{"compound": "Y₃CuO₅", "space_group": "#194", "method": "DFT-r2SCAN", "calculated VBM–CBM gap [eV]": 0.30}
{"compound": "Cs₂Hg₃Sn₂", "space_group": "#199", "method": "DFT-HSE06", "calculated VBM–CBM gap [eV]": 0.34}
{"compound": "Sc₃BSe₆", "space_group": "#147", "method": "r2SCAN+rVV10", "calculated VBM–CBM gap [eV]": 1.34}
{"compound": "Bi₂InTe₃", "space_group": "#12", "method": "r2SCAN+rVV10", "remark": "without spin-orbit coupling", "calculated VBM–CBM gap [eV]": 0.41}
{"compound": "Li5BiO", "space_group": "P212121", "method": "DFT-r2SCAN", "calculated VBM–CBM gap [eV]": 1.69}
{"compound": "KBa3Ir2NbO12", "space_group": "R3m", "method": "DFT-HSE06", "calculated VBM–CBM gap [eV]": 1.82}
{"compound": "Ag₄Hg₃Sn₂Se₉", "space_group": "#1", "method": "GW (G₀W₀@HSE06)", "calculated VBM–CBM gap [eV]": 1.26}
{"compound": "Ca₃Ru", "space_group": "#62", "method": "DFT-r2SCAN", "calculated VBM–CBM gap [eV]": 0.00}
{"compound": "NbB (niobium monoboride)", "space_group": "#141", "observed": "NbB (Cmcm): band gap 0 eV (a metal, no gap)", "method": "DFT-HSE06", "calculated VBM–CBM gap [eV]": 0.00}
{"compound": "Na₂TeO₃ (disodium tellurite)", "space_group": "#14", "method": "DFT-HSE06", "calculated VBM–CBM gap [eV]": 4.54}
{"compound": "As₂O₃ (arsenic(III) oxide)", "space_group": "#9", "observed": "As2O3 (phase not stated): band gap 4.0 eV", "method": "evGW0", "calculated VBM–CBM gap [eV]": 6.56}
{"compound": "Cu3VS3", "space_group": "P-1", "method": "r2SCAN+rVV10", "calculated VBM–CBM gap [eV]": 0.44}